In6Al2Sb3As5 [#160], under an applied pressure of 4 GPa
functional: DFT (r2SCAN)
lattice constant a: 4.274 Å
lattice constant c: 83.98 Å
density: 5.559 g/cm³
mean distance to the nearest neighbour: 2.581 Å
shortest distance from In to its first shell of neighbours: 2.579 Å
longest distance from In to its first shell of neighbours: 2.762 Å

ZrSn2S4Se2 [#8], +1.6% [010] uniaxial strain
functional: HSE06+D3
longest distance from Se to its first shell of neighbours: 2.794 Å
mean transverse strain: -0.427 %

PbNiC2O6 [#166]
functional: SevenNet-l3i5 (machine-learned potential)
elastic constant C44: 3.41 GPa
Poisson's ratio (Hill average): 0.403

AgSnTlS3 [Cmcm], +0.8% biaxial strain in the (001) plane
functional: DFT-PBEsol
remark: doubtful
extinction coefficient at 589 nm: 1.608

Sc6Cu2ZnAg3 [I4mm]
functional: hybrid DFT (HSE06)
calculated band gap: 0.00 eV

TaCu [P4/mmm]
functional: AM05
remark: doubtful
mean Fermi velocity: 4.742 10⁵ m/s

CO2 [Pbcn], at 0.5 GPa
functional: DFT (LDA)
volume: 11.5 Å³/atom
experiment: CO2 (Pa-3) at ambient pressure: volume = 14.82 Å³/atom (150 K, diffraction)

Zr2TiCu3 [#123]
functional: hybrid DFT (HSE06)
magnetic moment: 0.51 μB/atom

Cs5AgO2Te [#123]
functional: hybrid DFT (HSE06)
calculated smallest direct gap: 2.233 eV

Cd3Zn2STe4 [#160]
functional: DFT (r2SCAN)
lattice constant a: 4.407 Å
lattice constant c: 54.60 Å
density: 5.481 g/cm³
mean distance to the nearest neighbour: 2.672 Å

PdMn2B [#63]
functional: PET-OMat-S (machine-learned potential)
remark: not the ground state
lowest optical phonon at the zone centre (negative if imaginary): 118.3 cm⁻¹

HfMn2Zn3 [P4/mmm]
functional: DFT (LDA)
magnetic moment: 0.00 μB/atom

PtCo2Ge4 [#166]
functional: DFT (r2SCAN)
formation energy: -0.16 eV/atom

Rh2In2Sn [#164]
functional: DFT-PBEsol
bulk modulus: 137 GPa

Mn3Fe7Pt2Pd2 [P4mm]
functional: GAM
remark: not the ground state
density of states within about 0.4 eV of the Fermi level: 0.646 states/eV per atom
spin polarisation near the Fermi level: -38.62 %
largest spin moment on one atom: 3.386 μB

VSe5 [Cmcm], spins ferromagnetic
functional: r²SCAN+D3(BJ)
lattice constant a: 3.570 Å
lattice constant b: 13.37 Å
lattice constant c: 11.92 Å
density: 5.205 g/cm³
mean distance to the nearest neighbour: 2.471 Å

InBi (indium monobismuthide) [#187], +2% [0001] uniaxial strain
functional: DFT-PBEsol
volume: 28.9 Å³/atom
experiment: unstrained InBi (P4/nmm): volume = 29.88 Å³/atom (diffraction)

Cs2TeO2F4 [#139]
functional: DFT (r2SCAN)
bulk modulus: 17 GPa

V6RhGa [Pm-3], -2.25% biaxial strain in the (110) plane
functional: DFT (r2SCAN)
volume: 13.1 Å³/atom

anti-CdI2-type Ti2O [P-3m1], -3% uniaxial strain along [1-100], other dimensions held
functional: GFN1-xTB (tight binding)
density of states within about 0.2 eV of the Fermi level: 2.159 states/eV per atom
mean Fermi velocity: 0.810 10⁵ m/s
energy relative to the unstrained cell: 8.848 meV/atom
uniaxial stress, positive in tension: -8.517 GPa

Eu2PBr [R-3m], +1% uniaxial strain along [11-20]
functional: DFT (r2SCAN)
mean Fermi velocity: 0.503 10⁵ m/s
spin polarisation near the Fermi level: 96.62 %
largest spin moment on one atom: 6.520 μB

Fe3Ir3Co8 [#65], +3% [010] uniaxial strain
functional: DFT-PBEsol
lattice constant a: 3.573 Å
lattice constant b: 25.57 Å
lattice constant c: 3.538 Å
density: 12.49 g/cm³
mean distance to the nearest neighbour: 2.470 Å
shortest distance from Ir to its first shell of neighbours: 2.514 Å

MgMnO2 [P21/m], +0.75% shear strain between [100] and [010]
functional: DFT (r2SCAN)
mean distance to the nearest neighbour: 2.119 Å
shortest distance from Mg to its first shell of neighbours: 2.095 Å
longest distance from Mg to its first shell of neighbours: 2.151 Å

In3GaAl3P7 [#160], -1% (0001) biaxial strain
functional: MACE-MPA-0 (machine-learned potential)
energy relative to the unstrained cell: 2.441 meV/atom
mean in-plane stress, positive in tension: -1.706 GPa